## zinc-blende GaP (F-43m)
r2SCAN+rVV10 results
K0: 90 GPa
experimental value: bulk modulus = 91.43 GPa

## Heusler Ni2NbAl
RPBE results
net magnetization: 0.00 μB per atom

## CsSmGeSe4 (P212121)
PBE0 results
remark: 4f levels left out
calculated electronic band gap: 3.33 eV
experimental value: band gap = 2.2 eV (orthorhombic)

## B2 CsBr
rev-vdW-DF2 results
E_f: -1.86 eV atom⁻¹
experimental value: formation enthalpy = -395 kJ/mol (298 K)

## AgVO2(IO3)2 (Pccn)
revPBE+D3 results
E_f: -0.76 eV atom⁻¹

## chalcopyrite CuGaS2
HSEsol results
elastic stiffness constant C33: 124 GPa
elastic stiffness constant C44: 54.3 GPa
elastic stiffness constant C66: 54.4 GPa

## SiB6 (Pm-3m, no. 221)
revPBE results
E_f: 0.45 eV atom⁻¹
experimental value: SiB6 (phase not stated): formation enthalpy = -122 kJ/mol, or -0.181 eV/atom

## MoF5 (C2/m, no. 12)
rVV10 results
net magnetization: 0.00 μB per atom

## Nd3Ga3Ge2O10S3 (P-62c)
PBE results
E_f: -2.10 eV atom⁻¹

## Ga4SnSe7 (Pc, no. 7)
vdW-DF3-opt2 results
mean atomic volume: 26.6 Å3/atom
experimental value: volume = 26.25 Å³/atom (293 K, diffraction)

## 1T-VSe2
optB88-vdW results
remark: the same as without the splitting, since it is a metal in optB88-vdW
maximum phonon frequency at Γ with the non-analytical term correction: 323 1/cm

## CrAs (Pnma)
B3LYP results
elastic stiffness constant C33: 127 GPa
elastic stiffness constant C44: 85.2 GPa
elastic stiffness constant C66: 55.3 GPa

## PbVO2(SeO3)F (Pbca)
PBEsol results
E_f: -1.75 eV atom⁻¹

## cubic AlSb
LAK results
remark: without LO-TO splitting
top zone-centre optical mode: 317 1/cm
experimental value: highest zone-centre phonon = 319 cm⁻¹ (infrared reststrahlen reflectivity)

## rutile TiO2
B3LYP results
elastic stiffness constant C33: 518 GPa
elastic stiffness constant C44: 128 GPa
elastic stiffness constant C66: 229 GPa
experimental value: C33 = 483.95 GPa (rutile, single crystal, 298 K), C44 = 124 GPa, C66 = 192 GPa (rutile, 298 K)

## rutile-type RuO2
HSE06 results
calculated direct gap Eg^dir: 0.64 eV